Computed values

Ga₃In₂NiY₃ in P31m, Cd_Ga defect, 1 in 9
functional: MACE-MPA-0 (machine-learned potential)
substitution energy: 0.51 eV

Mg2SiTe4 in I-42m, Sb substituting for Te, 1 in 20
functional: HSE06 hybrid DFT
calculated widest gap near the Fermi level: 1.425 eV
calculated gap between filled and empty levels: 1.425 eV
net spin moment of the cell: 1 μB
largest spin moment on one atom: 0.328 μB

(010)-oriented Zr₅CaN₆ surface in C2/m, 9.7 Å film
functional: HSE06 hybrid DFT
remark: doubtful: it includes the strain energy of another functional's geometry
surface energy: 3.25 J/m²

Sn₂Zn₂La₃ in Immm, Va_Zn[0] defect, 35-atom cell, from the pure elements
functional: r2SCAN meta-GGA
formation energy: 1.28 eV

AgZn₂F₅ in Cmcm
functional: DFT (PBEsol)
calculated band gap: 1.20 eV

LaOAt, isolated sheet
functional: HSE12
electron affinity: 2.02 eV

(100)-oriented Cd₂Cu₂Ba₂S₅ surface in C2/m, 19.9 Å film
functional: optB88-vdW
ionization energy: 3.84 eV

WMoPtAl9 in P312, Sn substituting for Al (site 4 of 4), 1 in 27
functional: DFT (PBEsol)
substitution energy: 0.95 eV

TiNbAu in P4/nmm, (100) surface, 8.3 Å film
functional: DFT (PBEsol)
surface energy: 2.23 J/m²

Sn₃Mg₄ in Immm
functional: vdW-DF2
remark: doubtful: it includes the strain energy of another functional's geometry
formation energy: 0.03 eV per atom

ordered Sn₀.₈Ge₀.₂S₀.₈Se₁.₂ in Cm
functional: DFT-LDA
hole mass (harmonic mean over directions): 0.489 m_e

(11-20)-oriented AlB2-type gadolinium diboride surface, 8.2 Å film
functional: HSE06 hybrid DFT
remark: doubtful: it includes the strain energy of another functional's geometry
surface energy: 1.93 J/m²

Ta3W4Mo2 in P-3m1, (0001) surface, 16.5 Å film
functional: r²SCAN+SOC
surface energy: 3.54 J/m²

SnHf₃Se₆Te₂, Br_Te defect (next to 3 Hf) in a sheet, 1 in 6
functional: GAM
density of states within about 0.4 eV of the Fermi level: 0.155 states/eV per atom

Zn2NBr in Pna21, (100) surface, 15.5 Å film
functional: HSE06 hybrid DFT
calculated smallest direct gap: 2.732 eV
observed: bulk Zn2NBr (Pna21): band gap = 3.28 eV

CdLaMg in Cmcm
functional: PET-OMat-S (machine-learned potential)
bulk modulus: 36 GPa

ZrTeS₄, Va_Te[0] defect in a sheet, 36-atom cell
functional: r2SCAN meta-GGA
work function: 6.55 eV

(100)-oriented CuRh₃ surface in I4/mmm, 5.6 Å film
functional: HSE06 hybrid DFT
calculated band gap: 0.00 eV

ordered Na₀.₅Li₀.₅BaH₃ in P4/mmm, Va_Na[0] defect, 40-atom cell, from the pure elements
functional: LAK
remark: doubtful: it includes the strain energy of another functional's geometry
formation energy: 3.26 eV

L12 Ir₃Ta
functional: r2SCAN meta-GGA
density of states within about 0.2 eV of the Fermi level: 0.315 states/eV per atom
mean Fermi velocity: 6.595 10⁵ m/s

Ir2CoAl4 in R-3m, neutral Al vacancy (11-fold site), 28-atom cell
functional: r2SCAN meta-GGA
density of states within about 0.4 eV of the Fermi level: 0.535 states/eV per atom

(110)-oriented Pd₃Ti₂ surface in Cmcm, 13.3 Å film
functional: DFT (PBEsol)
density of states within about 0.2 eV of the Fermi level: 0.887 states/eV per atom

FeTaTi₂ in P4/mmm, Ti_Ta[0] defect, 32-atom cell
functional: r2SCAN meta-GGA
mean outward shift of the defect site's first shell of neighbours: -0.013 Å
largest shift of a host atom: 0.017 Å

CuMg₂Ca₂P₃ in P6₃/mmc, Mg_Cu[0] defect, 48-atom cell, from the pure elements
functional: DFT (PBEsol)
formation energy: 0.80 eV

Zn₂BaSb₂ in P-3m1
functional: rMS-RPBEl
density of states within about 0.2 eV of the Fermi level: 0.049 states/eV per atom

GaAlCuLiSe₄ in I-4
functional: r2SCAN meta-GGA
bulk modulus: 56 GPa

Al26TeP27 in F-43m
functional: r2SCAN meta-GGA
lattice constant a: 16.51 Å

Hf2SnGeO8 in P2/m, neutral O vacancy (next to 1 Ge and 2 Hf), 24-atom cell, from the pure elements
functional: rev-vdW-DF2
remark: doubtful: it includes the strain energy of another functional's geometry
formation energy: 5.13 eV

Zr₃Al₂Zn₃N₈ in Cm, P_N defect (site 5 of 6), 1 in 16
functional: HSE06 hybrid DFT
calculated widest gap near the Fermi level: 1.958 eV
calculated gap between filled and empty levels: 1.958 eV

La5CS4 in I4/m, (110) surface, 6.4 Å film
functional: r2SCAN meta-GGA
calculated band gap: 0.00 eV

Cr₂Ta₂O₁₁ in R-3m, isolated sheet, 1 layer
functional: TM
electron affinity: 6.34 eV

(11-20)-oriented SnRuMg₂ surface in P6₃/mmc, 9.1 Å film
functional: MACE-MPA-0 (machine-learned potential)
surface energy: 0.93 J/m²